First-principles data

Crystal	Space group	Method	Remark	Total magnetic moment per atom [μB/atom]	measured
Sn3PS4Cl3	R3	HSE06+D3	-	0.00	-
ErCuSi	P6₃/mmc, hexagonal	r2SCAN meta-GGA	4f moments left out	0.00	-
BaMgF₄	Cmc2₁, orthorhombic	r2SCAN meta-GGA	-	0.00	-
NaCuSe	P4/nmm, tetragonal	r2SCANh	-	0.00	-
NaMn2Cl6	C2	r2SCAN meta-GGA	-	1.00	-
CoAlO₂(OH)₂	Pmc2₁, orthorhombic	r2SCAN+rVV10	-	0.00	-
BaAgBi	P63/mmc	r2SCAN+rVV10	-	0.00	-
UIrAl	P6̄2m, hexagonal	r2SCAN meta-GGA	-	0.00	saturation moment per atom = 0.32 μB (magnetization)
InCrF₆	Imma, orthorhombic	r2SCAN+U	-	0.00	-
EuO(OH)	Pmn2₁, orthorhombic	r2SCAN meta-GGA	-	1.50	-
Na₂LaFe₃O₉	P3̄m1, trigonal	r2SCAN meta-GGA	-	0.74	-
YMnCo4	Cmmm	r2SCAN meta-GGA	-	1.64	-
RbLuW₂O₈	C2/c, monoclinic	HSE06 hybrid DFT	-	0.00	-
LiOsO₂F₂	P2₁2₁2, orthorhombic	r2SCAN meta-GGA	-	0.00	-
NaPdI₃	P2/m, monoclinic	r2SCAN+rVV10	-	0.00	-
Co	Fm3̄m, cubic	DFT (PBE)	-	1.65	saturation moment per atom = 1.7 μB (fcc, approximate value)
NaMnO₂	I4̄2d, tetragonal	r2SCAN+U	-	0.00	-
Be₃TiN₃	P6₃/mmc, hexagonal	r2SCAN+rVV10	-	0.00	-
Th₃PaO₈	P4/mmm, tetragonal	r2SCAN meta-GGA	the magnetic order is undecided	0.08	-
URu₃B₂	P6/mmm, hexagonal	DFT (PBE)	-	0.23	-
Cs₂NaMoF₆	Fm3̄m, cubic	r2SCAN+U	the magnetic order is undecided	0.30	-
MnOF	P2₁/c, monoclinic	r2SCAN+rVV10	-	0.00	-
Ti₂VFe₃C	I4₁/amd, tetragonal	r2SCAN meta-GGA	-	0.67	-
YFe₆Co₆	Immm, orthorhombic	DFT (PBE)	-	1.85	-